When Zn2SeTe (space group Pmn21) is calculated with optB88-vdW (remark: doubtful: it includes the strain energy of another functional's geometry), the energy relative to the ordered P3m1 structure is -6.554 meV/atom.
We ran r2SCAN+rVV10 on NaBiTi2O6 (space group P4/mmm) (remark: doubtful) and found that its orientationally averaged effective hole mass (harmonic average) is 1.446 m_e.
When SnWO5 (space group Pmc21) (-2% uniaxial strain along [001]) is calculated with r2SCAN meta-GGA, the a is 3.436 Å, the b lattice parameter is 11.89 Å, the cell length c is 5.327 Å, the volumetric mass density is 5.836 g cm⁻³, the mean distance to the closest neighbouring atom is 1.845 Å and the shortest O nearest-neighbour distance is 1.709 Å.
We ran SevenNet-l3i5 (machine-learned potential) on PtAg3 (space group Pm-3m) (+0.75% biaxial strain in the (001) plane) and found that its lowest Γ-point phonon frequency excluding acoustic modes (imaginary reported as negative) is 108.6 cm-1.
When cubic CdZrO3 (on the lattice of CaZrO3) is calculated with r2SCAN meta-GGA, the lowest Γ-point phonon frequency excluding acoustic modes (imaginary reported as negative) is -219.6 cm-1.
When HfTi3O8 (space group Cm) is calculated with DFT (PBE), the a is 12.65 Å, the b lattice parameter is 3.859 Å, the cell length c is 8.842 Å, the volumetric mass density is 4.840 g cm⁻³, the mean distance to the closest neighbouring atom is 1.867 Å and the angle between the a and c axes of the conventional cell is 134.3 °.
When Au3CuSn4 (space group P-3m1) is calculated with DFT (PBE) (remark: without LO-TO splitting), the highest Γ-point phonon frequency is 197 cm-1.
We ran PET-OMat-S (machine-learned potential) on ZrNb2MoN4 (space group Cm) (+1% biaxial strain in the (100) plane) and found that its V/N is 11.3 A^3/atom.
When Ca6PBiCl6 (space group P4/mmm) is calculated with PET-OMAD-S (machine-learned potential), the elastic constant C44 is 17.46 GPa, the ν (Hill average) is 0.236, the vL (polycrystal) is 4.847 km/s, the polycrystalline shear wave velocity is 2.849 km/s and the elastic-constant Debye temperature TD is 311.0 K.
We ran DFT (PBEsol) on Fe (space group I4/mmm) and found that its total magnetic moment per atom is 0.00 μB per atom. In the lab, Fe (bct, I4/mmm) shows a saturation moment per atom of 2.2 μB (40 K, 0.8 nm film on MgO(001), Au capped, polarised neutron reflection).
We ran DFT (PBE) on PbSnCdSe3 (space group I4mm) (at 8 GPa) and found that its density of states within about 0.2 eV of the Fermi energy is 0.107 states/eV per atom.
We ran DFT (PBEsol) on GaAl3As4 (space group Amm2) (remark: doubtful) and found that its static refractive index n(0) averaged over directions is 3.239. Measurements on Al0.75Ga0.25As (alloy, F-43m) find a refractive index of 3.027 (film, at 1550 nm, m-line grating coupling).
We ran PET-MAD-S 1.6 (machine-learned potential) on CaHgI3 (space group R3c) and found that its formation energy is -1.24 eV per atom.
When ScOBiS2 (space group P4/nmm) is calculated with DFT (PBE) (remark: doubtful: the k-points may have missed a band edge, or a crossing of bands), the electron effective mass m* is 0.22 m_e.
When Pb3HgSe4 (space group R-3m) is calculated with PET-MAD-S 1.6 (machine-learned potential) (remark: doubtful: the cell is unstable against strain in DFT), the elastic constant C11 is 46.58 GPa, the elastic constant C12 is 66.71 GPa, the elastic constant C13 is 39.96 GPa, the elastic constant C33 is 71.44 GPa and the elastic constant C44 is -13.37 GPa.
We ran GW (G0W0@PBE) on Al2SeS (space group R3m) and found that its calculated electronic band gap is 2.19 eV.
When Ti4Pt3NiSi8 (space group Pm) (+2% uniaxial strain along [001]) is calculated with PET-OMat-S (machine-learned potential), the V/N is 15.4 A^3/atom.
When KNaTaNbO6 (space group Pmmm) is calculated with DFT (PBE), the lowest Γ-point phonon frequency excluding acoustic modes (imaginary reported as negative) is -174.8 cm-1.
When Sn2AsBr (space group Pmn21) is calculated with rev-vdW-DF2, the V/N is 29.3 A^3/atom.
When cubic perovskite SrNbO3 (space group Pm-3m) (-1.5% biaxial strain in the (110) plane) is calculated with SevenNet-l3i5 (machine-learned potential), the strain energy is 5.197 meV/atom and the direction-averaged in-plane stress σip (positive for tension) is -4.140 GPa.
We ran BLYP on Ru (space group Fm-3m) and found that its elastic constant C44 is 211.3 GPa, its ν (Hill average) is 0.243, its vL (polycrystal) is 6.465 km/s, its polycrystalline shear wave velocity is 3.765 km/s and its elastic-constant Debye temperature TD is 510.3 K. In experiments on Ru (P63/mmc), the Poisson's ratio is 0.245 (single crystal, Hill average of measured single-crystal constants). In experiments on Ru (hcp, P63/mmc), the longitudinal speed of sound is 6530 m/s (293 K) and the transverse speed of sound is 3740 m/s. In experiments on Ru (hexagonal, P63/mmc), the Debye temperature is 600 K (approximate).
We ran DFT-LDA on YAlGe (space group Cmcm) and found that its formation energy is -0.74 eV per atom.
We ran WC on CdS (space group P63mc) and found that its calculated lowest direct bandgap is 0.980 eV. In the lab, CdS (cubic, F-43m) shows a band gap of 2.5 eV (direct).
We ran PET-OMat-S (machine-learned potential) on Pd3NiGeSi3 (space group Pm) and found that its formation energy is -0.46 eV per atom.
When LiFeTiO4 (space group C2) is calculated with PBEsol+U, the highest spin magnetic moment among all atomic sites is 3.821 μB.
We ran DFT (PBE) on MnN (space group I-4m2) (+0.75% biaxial strain in the (001) plane) and found that its (001) out-of-plane strain is -1.021 %.
When a 2D sheet of ZrSnSe2Te2 (+2.4% uniaxial strain along a shortest lattice vector) is calculated with CHGNet 0.3.0 (machine-learned potential), the strain energy is 0.939 meV/atom and the in-plane uniaxial stress (+ tensile, − compressive) is 0.266 N/m.
We ran mBJ on γ-WO3 (remark: doubtful) and found that its orientationally averaged effective hole mass (harmonic average) is 1.903 m_e.
When chalcopyrite CuGaSe2 is calculated with DFT-LDA, the a is 5.524 Å, the cell length c is 11.00 Å, the volumetric mass density is 5.764 g cm⁻³, the mean distance to the closest neighbouring atom is 2.373 Å, the shortest Se nearest-neighbour distance is 2.357 Å and the longest Se bond length in the first coordination shell is 2.420 Å. Experiment gives CuGaSe2 (I-42d) a = 5.618 Å and a density of 5.56 g/cm³ (chalcopyrite).
When Pb2ZrNbO6 (space group P4mm) (at 7.5 GPa) is calculated with revTPSS, the density of states within about 0.2 eV of the Fermi energy is 0.391 states/eV per atom.
When In2SbAs (space group P-4m2) (+3% uniaxial strain along [001]) is calculated with MACE-MPA-0 (machine-learned potential), the V/N is 33.1 A^3/atom.
When cubic Laves phase GdNi2 is calculated with DFT (PBEsol), the V/N is 14.8 A^3/atom.